DFT results

When La2SnO (P3121) is calculated with hybrid DFT (HSE06), the calculated electronic band gap is 0.16 eV. When praseodymium aluminate (R-3c, #167) (ion: Cu, by: interstitial, directions: 1) is calculated with r²SCAN (on a learned potential's structures, which DFT didn't relax again where its forces were small, with any size correction from that potential's own relaxations), the migration energy Em of Cu_i along the easiest route is 1.28 eV. When ZrTaVIr3Sn2Bi (Cm, #8) is calculated with DFT (r2SCAN), the V/N is 20.2 Å³/atom. We ran r²SCAN+rVV10 on Zr6HgAl6C9Sb2 (P-3m1, #164) and found that its formation energy per atom is -0.62 eV per atom. When Ag2HgSnS4(100) surface (I-4, #82) is calculated with r²SCAN+rVV10, the surface energy σ is 0.49 J/m2. We ran r²SCAN+rVV10 on Cu2HgGeTe4 (P21/m, #11) and found that its V/N is 28.0 Å³/atom. We ran derived from HSE06, and from the study of self-trapping (r²SCAN, with the carrier's self-interaction removed), with any spin-orbit correction on LiCu4Mg5(SO4)5F5 (P-1) and found that its calculated conduction band minimum relative to the small hole polaron level, with any spin-orbit correction to Eg is 1.50 eV. When the (001) surface plane of Na3O(N3) (P4/mbm, #127) is calculated with r²SCAN+rVV10, the surface energy σ is 0.39 J/m2. When Hf2ZrPbB5 (Cmmm, #65) is calculated with DFT (r2SCAN), the bulk elastic modulus is 144 GPa. We ran DFT (r2SCAN) on TbNiP(0001) surface (P63/mmc, #194) (non-spin-polarized) and found that its surface energy σ is 1.91 J/m2. When α-gallium telluride is calculated with hybrid DFT (HSE06), the calculated min. direct gap is 1.70 eV and the calculated Eg^SOC is 1.62 eV. As measured, it has a band gap of 1.66 eV (298 K) and a band gap of 1.66 eV (layered, 300 K). When Zr4Zn12H (C2/m, #12) is calculated with DFT (r2SCAN), the V/N is 15.2 Å³/atom. When NiMn2TiO6 (R-3, #148) is calculated with r²SCAN+U, the magnetization M is 0.60 μB per atom. When BaAg2GeS4(001) surface (I-42m, #121) is calculated with r²SCAN+rVV10, the surface energy σ is 0.50 J/m2. We ran hybrid DFT (HSE06) on ZnBeTe2 (I-42d) and found that its calculated min. direct gap is 2.83 eV. When BaTe2 (I4/mcm) is calculated with r²SCAN+rVV10, the magnetization M is 0.00 μB per atom. When ordered Ge0.5Si0.5O2 (C2/c, #15) is calculated with hybrid DFT (HSE06), the V/N is 12.4 Å³/atom. When BaNb2WO6 (P-62m, #189) is calculated with DFT (r2SCAN), the formation energy per atom is -2.73 eV per atom. We ran DFT (r2SCAN) on the (100) surface of TlBa6Sr6(O2)13 (P-1) and found that its surface energy σ is 0.69 J/m2. We ran DFT (r2SCAN) on CoGa5O9 (C2/m) and found that its ρ is 5.96 g/cc, its decomposition energy ΔEd (compound minus competing phases) is 22 meV/atom and its E_coh is 4.90 eV per atom. We ran DFT (r2SCAN) on La2ScZrN4 (P-3m1, #164) and found that its V/N is 14.4 Å³/atom. When ZnSc3Ga5TiO15 (C2/m, #12) is calculated with DFT (r2SCAN) (remark: without LO-TO splitting), the ω_max(Γ) is 846 cm⁻¹. When Sc3Ta2S10 (P-1) is calculated with r²SCAN+D4, the V/N is 21.6 Å³/atom. We ran DFT (r2SCAN) on scheelite-type lead tungstate (I41/a, #88) and found that its electronic part of the relative permittivity at the r²SCAN level is 4.57. In the lab, it shows an electronic permittivity of 4.3 (single crystal, in the basal plane, 293 K, infrared reflectivity oscillator fit). When the (0001) surface of KLa3Te4 (P63/mmc) is calculated with r²SCAN+rVV10, the surface energy σ is 0.47 J/m2. We ran DFT (r2SCAN) on Ga2Ge2O7 (P2/m, #10) and found that its formation energy per atom is -1.93 eV per atom. When Ag3NiF6 (P21/c, #14) (element: Ag) is calculated with r²SCAN+U+V, the average Hubbard interaction ⟨U⟩ by the linear-response (LR) method at the r2SCAN level is 5.19 eV and the average intersite interaction V with the ligands from r2SCAN linear-response theory is 0.90 eV. When Ca8Mn15SiBP15 (P1) is calculated with DFT (r2SCAN), the V/N is 19.2 Å³/atom. When Ag4GaTa3O12(11-1) surface (P21/m, #11) is calculated with DFT (r2SCAN), the surface energy σ is 1.01 J/m2. When CuNbO3 (P-1, #2) is calculated with DFT (r2SCAN), the Wulff-shape surface energy Σγ_hkl A_hkl/ΣA_hkl is 0.60 J/m2, the area fraction of the dominant facet family in the Wulff shape is 24 %, the equilibrium crystal shape (ECS) flatness is 1.12, the degree of elongation of the equilibrium particle shape is 1.1, the ECS sphericity is 0.90 and the 5 nm particle formation energy is -2.056 eV per atom. When Li2CdSnSe4 (I-42m, #121) is calculated with hybrid DFT (HSE06), the calculated min. direct gap is 2.21 eV and the calculated Eg^SOC is 2.07 eV. Measurements on Li2CdSnSe4 (Pna21) find a band gap of 2.2 eV (powder, diffuse reflectance). Measurements on Li2CdSnSe4 (orthorhombic) find a band gap of 2.2 eV. We ran r²SCAN+rVV10 on KY2InSe4 (P2/m, #10) and found that its acceptor ionisation energy in the hydrogen-like model is 10.9 meV, its acceptor Bohr radius is 30.1 Å and its static permittivity εs in the screened Coulomb potential of a point charge is 22.1.